Calculated properties

With r2SCAN, we obtain for In$_{2}$CdIr (space group Cmcm) a net magnetic moment μ of 0.00 μ_B/atom.

Calculations on Cu$_{2}$Li$_{2}$O$_{3}$ (space group C2/m) with r2SCAN yield a density of 4.68 g/cm^3 and an atomization energy per atom of 4.06 eV per atom.

With r2SCAN, we obtain for Na$_{2}$S (space group P$\bar{6}$2m) a volume per atom of 20.9 Å³ per atom. When Na2S (Fm-3m) is measured, the volume is 23.39 Å³/atom (diffraction).

With r2SCAN, we obtain for Mo2SeI2 (space group P1) (no spin) a volume per atom of 29.6 Å³ per atom.

With r2SCAN, we obtain for ZrReNi2B2 (space group Cmmm) a volume per atom of 11.4 Å³ per atom.

With r2SCAN, we obtain for SrCsTeCl (space group P4/nmm) a density of 4.05 g/cm^3, a formation energy ΔE$_{cp}$ relative to the most competing phases of 41 meV atom⁻¹ and an atomization energy per atom of 3.61 eV per atom.

With r2SCAN, we obtain for PbRh$_{2}$Li$_{4}$As (space group I$\bar{4}$2d) (no spin) a density of 7.38 g/cm^3, an atomization energy per atom of 3.34 eV per atom and a total density of states (TDOS) at E$_{F}$ of 0.40 per eV per atom.

Calculations on o-MnYO$_{3}$ (gap: HSE06, wavelength: 589, thickness: 500) with an independent-particle absorption spectrum (r²SCAN+U, shifted to HSE06's gap) yield a theoretical blueshift of the optical absorption onset from the electronic band gap of 0.77 eV, a refractive index at 589 nm of 2.38 and a birefringence at a wavelength of 589 nm of 0.215. Experimentally, MnYO3 (hexagonal, P63cm) has a refractive index of 4 (far infrared, 15 to 50 cm-1, far-infrared transmission).

Calculations on SnLi$_{2}$Rb$_{2}$O$_{4}$ (space group P2$_{1}$/c) with r2SCAN yield a density of 4.10 g/cm^3, a formation energy ΔE$_{cp}$ relative to the most competing phases of 35 meV atom⁻¹ and an atomization energy per atom of 3.95 eV per atom.

Calculations on monoclinic MnNiLa$_{2}$O$_{6}$ with r²SCAN+U yield a density of 6.91 g/cm^3, a formation energy ΔE$_{cp}$ relative to the most competing phases of 46 meV atom⁻¹ and a total density of states (TDOS) at E$_{F}$ of 0.11 per eV per atom.

Calculations on CoF$_{4}$ (space group P2$_{1}$/c) with r2SCAN yield a theoretical direct band gap of 1.00 eV.

With r²SCAN+rVV10, we obtain for MgK$_{4}$P$_{2}$ (space group R$\bar{3}$m) a density of 1.60 g/cm^3 and an atomization energy per atom of 2.26 eV per atom.

With r2SCAN, we obtain for Ho5In3 (space group I4/mcm) a formation energy from the elements of -0.50 eV per atom.

Calculations on VNbO$_{5}$ (space group Pmn2$_{1}$) with r2SCAN yield a net magnetic moment μ of 0.00 μ_B/atom.

Calculations on MnB$_{2}$O$_{4}$ (space group Ama2) with r²SCAN+U yield a net magnetic moment μ of 0.00 μ_B/atom.

With r2SCAN, we obtain for B8 MnO a net magnetic moment μ of 0.00 μ_B/atom.

Calculations on IrFe (space group Pm$\bar{3}$m) with r2SCAN yield a bulk modulus B$_{0}$ of 258 GPa.

Calculations on Mn$_{4}$F$_{11}$ (space group P$\bar{1}$) with r²SCAN+U yield a net magnetic moment μ of 0.00 μ_B/atom.

Calculations on ordered NbI$_{3.25}$Br$_{0.75}$ (space group P1) with r²SCAN+rVV10 yield a formation energy from the elements of -0.67 eV per atom.

With r2SCAN, we obtain for MnIr5Zn3Sn (space group R3m) a shear modulus of elasticity of 94 GPa and a modulus of elasticity in tension of 248 GPa.

Calculations on Mg3BN3 (space group P63/m) with r2SCAN yield a theoretical E$_{g}$ of 2.59 eV.

Calculations on MnBeO$_{2}$ (space group Pna2$_{1}$) with a study of an altermagnet's splitting in HSE06 (with r²SCAN's k-mesh correction) (remark: from a coarse k-mesh) yield a HSE06 mean altermagnetic band splitting of 0.014 eV.

With r²SCAN+rVV10, we obtain for Ba3Cd2O3S2 (space group R3m) an O p-orbital contribution to the top of the valence band of 78 %.

With r²SCAN+U+rVV10, we obtain for Co$_{2}$Sr$_{2}$O$_{5}$ (space group Pmc2$_{1}$) a maximum altermagnetic splitting ΔE$_{max}$ of 0.17 eV, a mean altermagnetic spin-splitting energy ⟨ΔE⟩ of 0.017 eV and a stabilization energy of the best altermagnetic state over the best non-altermagnetic state of 21.4 meV per magnetic atom.